Task: estimate the PBEsol result for hexagonal MgCa₃ (P6₃/mmc).
Answer: N(E) within ~0.4 eV of E_F 1.147 states/eV per atom, VRH shear modulus G 7.10 GPa, Hill-averaged Young's modulus 19.14 GPa, single-crystal elastic constant C11 33.17 GPa, single-crystal elastic constant C12 20.49 GPa and single-crystal elastic constant C13 8.14 GPa

Task: estimate the r2SCAN result for HgPb2ICl3 (Cm).
Answer: average volume per atom 38 Å3/atom

Q: What does r²SCAN+SOC give for eta-Ti3N2 (R-3m)?
A: The N(E) within ~0.2 eV of E_F is 0.408 states/eV per atom.

Q: What does PET-OMat-S (machine-learned potential) give for tetragonal GaNb₂SnSb₂ (P-4m2)?
A: The single-crystal elastic constant C44 is 71.02 GPa, the polycrystalline Poisson's ratio ν (Hill average) is 0.262, the longitudinal wave speed c_L in a polycrystal is 4.809 km/s, the polycrystalline shear wave velocity is 2.732 km/s and the Θ_D (elastic) is 329.0 K.

Task: estimate the vdW-DF2 result for rhombohedral LaCsS₂ (R-3m).
Answer: calculated band gap E_g 2.4 eV

Q: What does LDA give for tetragonal VY₂PO₈ (I-4m2)?
A: The formation enthalpy is -3.4 eV atom⁻¹.

In experiments on ThNF (R-3m), a = 4.009, c = 20.239 Å.
Task: estimate the r2SCAN result for rhombohedral ThNF (R-3m).
Answer: a 4.008 Å, length of lattice vector c 20.32 Å, crystallographic density D_x 9.341 g cm⁻³, mean nearest-neighbour (NN) spacing 2.449 Å and average bond length from F to its 10 closest atoms 2.736 Å

Q: What does BLYP give for tetragonal Ca₄PTe₂Cl (I4/mmm) (remark: doubtful: it includes the strain energy of another functional's geometry)?
A: The formation enthalpy is -1.8 eV atom⁻¹.